{"formula": "Pb2 S2 Sn1 Te1", "sg": "P-3m1", "xc": "PBEsol", "remark": "without LO-TO splitting", "top zone-centre optical mode [cm^-1]": 216}
{"formula": "PZO (PbZrO3)", "sg": "P2_1/m", "case": "under 16 GPa", "xc": "PBEsol", "remark": "without LO-TO splitting", "top zone-centre optical mode [cm^-1]": 692}
{"formula": "ZrPtSe2Te2", "sg": "P3m1", "xc": "rVV10", "remark": "without LO-TO splitting", "top zone-centre optical mode [cm^-1]": 223}
{"formula": "Li2AlF5", "sg": "P4/mmm", "xc": "PET-MAD-S 1.6+D3(BJ) (machine-learned potential)", "remark": "without LO-TO splitting", "top zone-centre optical mode [cm^-1]": 846}
{"formula": "strontium hexafluoroplumbate (SrPbF6)", "sg": "Fm-3m", "case": "in the SrThF6 lattice", "xc": "r2SCAN", "remark": "without LO-TO splitting", "top zone-centre optical mode [cm^-1]": 491}
{"formula": "Al1 In2 N4 Sc1", "sg": "I-4", "xc": "PBEsol", "remark": "without LO-TO splitting", "top zone-centre optical mode [cm^-1]": 650}
{"formula": "Hg1 K2 Se4 Sn1", "sg": "I-42m", "case": "-1.5% biaxial strain parallel to (001)", "xc": "r2SCAN", "remark": "without LO-TO splitting", "top zone-centre optical mode [cm^-1]": 240}
{"formula": "hafnon (hafnium orthosilicate)", "xc": "r2SCAN", "remark": "without LO-TO splitting", "top zone-centre optical mode [cm^-1]": 1032, "experimental value": "highest zone-centre phonon = 1022 cm⁻¹ (powder, Raman spectroscopy)"}
{"formula": "Ba2 In1 Mg3", "sg": "R-3m", "case": "in the Ba2Mg3Al lattice", "xc": "SevenNet-0 (machine-learned potential)", "remark": "without LO-TO splitting", "top zone-centre optical mode [cm^-1]": 159}
{"formula": "Co2 Ni1 Pt1", "sg": "P4/mmm", "xc": "r2SCAN", "remark": "without LO-TO splitting", "top zone-centre optical mode [cm^-1]": 253}
{"formula": "Co3 Mn1", "sg": "Pm-3m", "xc": "HSE06", "remark": "without LO-TO splitting", "top zone-centre optical mode [cm^-1]": 300}
{"formula": "In6WO12", "sg": "R-3", "xc": "PBEsol", "remark": "without LO-TO splitting", "top zone-centre optical mode [cm^-1]": 800}